PET-OMat-S (machine-learned potential) run on RuTaCN (space group Amm2) (remark: without LO-TO splitting) finished: highest phonon wavenumber at q = 0 (without LO–TO splitting) = 667 cm⁻¹
r²SCAN run on MgO (space group Cmc21) finished: G_VRH = 48.01 GPa, E_VRH = 127.6 GPa, maximum zone-centre phonon frequency ω_max of the modelled cell = 562.0 cm⁻¹, VRH Poisson's ratio = 0.329, polycrystalline longitudinal sound velocity = 8.122 km s⁻¹, S-wave velocity of the polycrystalline material = 4.103 km s⁻¹; vs measured: MgO (Fm-3m): Young's modulus 300 GPa (298 K); MgO (periclase, Fm-3m): transverse speed of sound 6.041 km/s (298 K, isotropic average from single crystal, ultrasonic interferometry); MgO (rock salt, Fm-3m): shear modulus 130.3 GPa (single crystal, 300 K, Brillouin light scattering with XRD), Poisson's ratio 0.18 (293 K), longitudinal speed of sound 9.696 km/s (293 K, Hill average of single-crystal constants, resonance)
PBEsol+DMFT run on Co2CuAl2 (space group Cm) finished: max. long-lived d moment (PM state) = 0.499 μ_B, largest unscreened (instantaneous) d-shell local moment = 1.485 μ_B, quasi-particle mass in units of the bare band mass = 1.645
r²SCAN+D3(BJ) run on BaYF5 (space group P4/mmm) finished: cell volume per atom = 14 Å³ per atom
HSE06 run on FrFeF6 (space group R-3m), in the FrRuF6 lattice finished: lowest zone-centre optic mode frequency (negative when imaginary) = 20.97 cm⁻¹
r²SCAN run on ScCoC2 (space group Amm2) finished: cell length a = 3.250 Å, length of lattice vector b = 4.422 Å, lattice parameter c = 5.801 Å, density = 5.096 g/cm^3, average nearest-neighbor distance ⟨dNN⟩ = 1.776 Å, mean interatomic distance between scandium and its 14 nearest neighbouring atoms = 2.629 Å
PBEsol run on Mg2Zn3Se3Te2 (space group R3m) finished: hole effective mass (harmonic mean over directions) = 0.343 m0, G_VRH = 18.86 GPa, E_VRH = 50.25 GPa, single-crystal elastic constant C11 = 80.27 GPa, single-crystal elastic constant C12 = 35.39 GPa
r²SCAN run on stannic oxide (SnO2) (space group Pbca) finished: lowest zone-centre optic mode frequency (negative when imaginary) = 91.06 cm⁻¹, mean high-frequency relative permittivity = 4.023, directionally averaged long-wavelength refractive index = 2.006; vs measured: SnO2 (P42/mnm): electronic permittivity 4.1 (approximate value); SnO2 (tetragonal, P42/mnm): refractive index 1.997 (293 K)